Calculated properties

zinc-blende InP (F-43m), As on In's site by r2SCAN+rVV10 => d_min(As–P), q = +1 2.43 angstrom, As off-site displacement, q = +1 0.05 angstrom, d_min(As–P), q = 0 2.46 angstrom, As off-site displacement, q = 0 0.15 angstrom
interstitial H in amorphous In-Ga oxide (In:Ga = 1:1), charge -1, as a hydroxyl whose O is bonded to Ga at 1.88 Å, Ga at 1.96 Å, with the next O 1.55 Å from H by r²SCAN (remark: a learned potential made the glass; this method's wavenumbers just missed their lab check) => harmonic vibrational frequency of the O-H stretch 2902 cm^-1, d(O–H) 1.002 angstrom, Bader charge of H 0.63 e
Ti in place of one Rh atom 4.3 Å below the Rh(111) surface by rev-vdW-DF2 (remark: this method missed its lab check on pure metals) => Ti-for-Rh substitution energy vs. solid titanium and rhodium -2.39 eV
bare W(110), reaction Hthd → C11H19O2* + H* (in which further bonds part too; Hthd = 2,2,6,6-tetramethyl-3,5-heptanedione (enol)), 1.48 nm² cell by RPBE//r2SCAN+rVV10 (remark: r2SCAN+rVV10 missed its lab check on barriers) => reaction barrier from the adsorbed state 0.66 eV, ΔE_TS (vs. separated reactants) 0.79 eV
diffusion of B along the Σ3 (111) symmetric tilt grain boundary with a [1-10] tilt axis in bcc Mo by r²SCAN (remark: this method missed its lab check) => segregation energy from the Mo lattice interior, most stable bulk site as reference (negative = stable segregation) -2.84 eV
the gas-phase reaction Ru(CH2CHCHCH2)(CO)3 → Ru(CO)3 + CH2CHCHCH2 by RPBE//PBE0-D3(BJ) (remark: not checked against measurements) => reaction enthalpy Δ_rH at T = 298 K 192.7 kJ mol⁻¹
CoSi2 (Fm-3m), (111) surface, outer planes as cut: Si/Co/Si/Si at depths of 0.0/0.8/1.5/3.1 Å by r2SCAN+rVV10//rev-vdW-DF2 (remark: not checked against measurements) => work function φ 5.26 eV [experimental value: CoSi2 (Fm-3m): work function = 4.77 eV (photoemission in ultrahigh vacuum)]
GaAs (F-43m), Frank partial of vacancy type, Burgers vector 1/3⟨111⟩, line along ⟨110⟩, fault plane (111), core structure: 5/7 ring, with every atom fourfold, dipole array with cores 17 Å apart by r²SCAN (remark: not checked against measurements; the cell has little or no gap, so it may not be converged) => minimum Ga-As bond length in the As core 2.36 angstrom, largest Ga–As bond distance at the As core 2.63 angstrom, shortest As–As bond in the As dislocation core 2.39 angstrom, maximum As–As bond length at the As core 2.71 angstrom
Pb2ZrTiO6 (R3m, rhombohedral), In_Pb center, Wyckoff 3a site, 9-fold coordinated by O, mean neighbour distance 2.77 Å by r²SCAN => Q_Bader(In), q = +1 1.94 e, Q_Bader(In), q = -1 0.82 e
a-SiN:H with 20 at.% H (Si44N62H26 model), reaction Si-H + HF → Si-F + H2 of one molecule with one Si-H bond, one 1.48 Å bond selected for low TS energy, d(Si–H) = 1.48 Å and d(Si–N) = 1.71, 1.76, 1.79 Å at the attacked Si, leaving H bonded to 1 Si by r2SCAN on r2SCAN+rVV10 geometries (remark: not checked against measurements; the glass is a bond-switching model) => encounter complex energy relative to the infinitely separated molecule and glass -0.78 eV
InGaZnO4 in the amorphous state, In atom (bonded to 6 O; 3.94 Å from the defect) at an O vacancy holding one H (charge +1; as H on metal; the missing O was bonded to 2 In and 2 Zn; nearest metals Zn at 1.9 Å, In at 2.0 Å, In at 2.4 Å, Zn at 2.5 Å and Zn at 3.8 Å) by LAK on r2SCAN geometries (remark: such values missed their lab check, which had only other elements; a learned potential made the glass) => ¹¹⁵In quadrupolar coupling constant C_Q -105 MHz
second intermediate in the aqueous cleavage of the Si-H bond of SiH2F-H by water, 3 further explicit waters, in pure water, associative path; at this point: adduct by ωB97M-V/SMD//B3LYP-D4 => WBI of the Si–H bond to the leaving group 0.89, IAO charge on the central Si atom 1.07 e, leaving-hydrogen IAO charge -0.23 e, Wiberg bond order (WBO) of the new silicon–oxygen bond 0.46
gas-phase reaction [VEt4]2 → 2 VEt4 by PBE0-D3(BJ) (remark: not checked against measurements; a ground state's spin is unsure; a species has a lower, rearranged form; the dimer is a loose pair) => ΔH_diss(298 K) 16.6 kJ mol⁻¹, ΔrS(298 K, 1 bar) 175 J/(mol K)
Σ5 (430)/(100)[001] asymmetric tilt grain boundary in CsCl-type IrAl by PBEsol + Landauer transport (remark: the same calculation in r2SCAN missed its lab check on pure metals' clean boundaries; may not be converged) => specific resistance 7.03 fΩ m², electron reflection coefficient R (mean), (430) side incidence 69.3 %, electron reflection coefficient R (mean), (100) side incidence 70.9 %, area-normalised Landauer conductance, G/A 0.09978 ×10¹⁵ S/m²
pair of neutral Nb and I atoms in vacuum, vs. E_cm, classical scattering on the repulsive part of V(r), lowest state found by scalar-relativistic ωB97M-V (remark: not checked against measurements) => σ_MT(E = 100 eV) 5.73 Å², σ_MT(E = 300 eV) 3.56 Å², σ_MT(E = 1000 eV) 1.92 Å², σ_MT(E = 3000 eV) 1.04 Å²
an adlayer of tmm on Ru(10-11), 0.93 nm² cell, tmm: trimethylenemethane by optB88-vdW//rev-vdW-DF2 (remark: a forced packing, past saturation) => average formation energy per adsorbate at a coverage of 5.4 nm⁻², relative to gas-phase CH4 and H2 3.90 eV